Simulation summary

Within GGA-PBEsol, 3R-calcium disilicide is found to have a Θ_D (elastic) of 522.3 K.
Within r2SCAN+D3(BJ), KCl2 [C2/m] is found to have a Θ_D (elastic) of 198.8 K.
AgCuBa4Si6 [Fmm2, No. 42] was studied in GGA-PBEsol, where its Θ_D (elastic) equals 321.6 K.
Hf5C4P [Immm, No. 71] was studied in r²SCAN, where its Θ_D (elastic) equals 517.8 K.
Within GGA-PBEsol, Ru2CaSrO6 [C2/m, No. 12] is found to have a Θ_D (elastic) of 556.4 K.
Bi4As3Se [Pm, No. 6] was studied in r²SCAN, where its Θ_D (elastic) equals 135.7 K.
β-MoGe2 [I4/mmm] was studied in r²SCAN, where its Θ_D (elastic) equals 537.0 K.
Experimentally, Cu2GeSe3 (Imm2) has a Debye temperature of 170 K. Cu2GeSe3 [Cm] was studied in GGA-PBEsol, where its Θ_D (elastic) equals 210.9 K.
Within r²SCAN, Y4PbPTe2 [Imma] is found to have a Θ_D (elastic) of 281.3 K.
CoAlNb [P63/mmc, No. 194] (on the lattice of NbRuCo) was studied in GGA-PBEsol, where its Θ_D (elastic) equals 444.8 K.
Within LDA, GaCa3 [P4/mmm, No. 123] is found to have a Θ_D (elastic) of 278.5 K.
Pb7Sc3 [Cmmm, No. 65] was studied in r²SCAN, where its Θ_D (elastic) equals 154.9 K.
Measurements on GeTe (rhombohedral, R3m) find a Debye temperature of 215.3 K (ceramic, 300 K, from elastic constants, derived from ultrasonic sound velocities). Within r²SCAN, GeTe [P63/mmc] is found to have a Θ_D (elastic) of 246.2 K.
Within GGA-PBEsol, GaAgPd4 [Cmmm, No. 65] is found to have a Θ_D (elastic) of 271.3 K.
Within r²SCAN, Nb11Ta [Cmmm] is found to have a Θ_D (elastic) of 235.4 K.
AgH2OCl [Pmma, No. 51] was studied in GGA-PBEsol, where its Θ_D (elastic) equals 165.2 K.